DFT results

HSE06 run on BCu3La (Pm-3m) finished: calculated band gap = 0.00 eV
HSE06 run on CuIn2PSe2 (I-4m2), at a pressure of 4 GPa finished: calculated band gap = 1.03 eV
DD-PBE0 run on LuVO4 (I41/amd), on the lattice of BiVO4 finished: calculated band gap = 4.91 eV [experiment: unstrained LuVO4 (I41/amd): band gap 3.76 eV (optical absorption)]
HSE06 run on Cu (Fm-3m), +5.4% shear strain between [001] and [110] finished: calculated band gap = 0.00 eV [experiment: unstrained Cu (Fm-3m): band gap 0 eV (a metal, no gap)]
GLLB-SC run on chalcopyrite copper aluminium disulphide, +3% equibiaxial strain in (110), other strain components zero finished: calculated band gap = 3.48 eV [experiment: unstrained CuAlS2 (chalcopyrite, I-42d): band gap 3.49 eV]
r2SCAN+rVV10+SOC run on CdSn3TeSSe2 (Amm2), on the lattice of CdZn3TeSSe2 finished: calculated band gap = 0.00 eV
HSE06 run on magnesium orthostannate (C2/m) finished: calculated band gap = 4.39 eV
optB88-vdW run on LaAg2Al (Fm-3m) finished: calculated band gap = 0.00 eV
GGA-PBEsol run on OSc3Ta (Pm-3m) finished: calculated band gap = 0.00 eV
WC run on 3R-silver indium oxide, +1.6% equibiaxial strain in (11-20), other strain components zero (remark: doubtful: the gap is so narrow that the bands may be crossed or inverted) finished: calculated band gap = 0.13 eV [experiment: unstrained AgInO2 (R-3m): band gap 2.0 eV]
PBEsol+D3(BJ) run on Ga2N4SiZn (I-42m), in the unit cell of ZnIn2SiN4 finished: calculated band gap = 1.54 eV
RS-DDH run on ordered Ga0.4Al0.6P0.6As0.4 (Imm2), at a pressure of 3 GPa finished: calculated band gap = 2.06 eV